{"formula": "TaGa₃", "sg": "No. 139", "xc": "PBEsol", "volume [Å³/atom]": 15, "experiment": "volume = 16.05 Å³/atom (diffraction)"}
{"formula": "InB2N2P", "sg": "P3m1", "xc": "PET-OMat-S (machine-learned potential)", "volume [Å³/atom]": 11}